GaAlO2 (R-3m), +2.4% uniaxial strain along [1-100]
functional: HSE06 hybrid DFT
remark: doubtful
calculated band gap: 0.59 eV

CuAgHgSnSe2Te2 (C2), +1.6% biaxial strain in the (010) plane, other dimensions held
functional: HSE06 hybrid DFT
energy relative to the unstrained cell: 4.523 meV/atom
mean in-plane stress, positive in tension: 1.484 GPa

Sr4Au2AsP (P2/m)
functional: r2SCAN+D3(BJ)-ATM
formation energy: -1.05 eV/atom

Cs₂LaLuS₄ (#164)
functional: TM
volume: 29.5 Å³/atom

tetragonal HfO₂
functional: r2SCAN meta-GGA
lowest optical phonon at the zone centre (negative if imaginary): 59.64 cm⁻¹
mean electronic relative permittivity: 4.729
long-wavelength refractive index (mean over directions): 2.175
birefringence (extraordinary less ordinary index): -0.110
measured: HfO2 (phase not stated): electronic permittivity 4 (refractive index squared), refractive index 1.95 (infrared)

Rb2SnMg2Te4 (C2/m)
functional: r2SCAN meta-GGA
lowest optical phonon at the zone centre (negative if imaginary): 19.36 cm⁻¹

ZnV₂O₆ (#5)
functional: HSE06 hybrid DFT
remark: doubtful: this method may have relaxed the cell to another structure than the given one
calculated smallest direct gap: 4.126 eV
measured: ZnV2O6 (C2/m): smallest direct gap 2.6 eV (powder, diffuse reflectance)

Al3AsSb2 (I-4m2), -3.6% biaxial strain in the (001) plane
functional: DD-RSH-CAM
calculated band gap: 1.39 eV